We ran GGA-PBEsol on hexagonal Fe3Sn and found that its DOS within ~0.4 eV of EF is 0.740 states/eV per atom, its DOS spin polarization near EF is -20.36 % and its highest spin magnetic moment among all atomic sites is 2.357 Bohr magnetons. Experimentally, it has an ordered moment of 2.2 μB (for Fe, saturation magnetisation).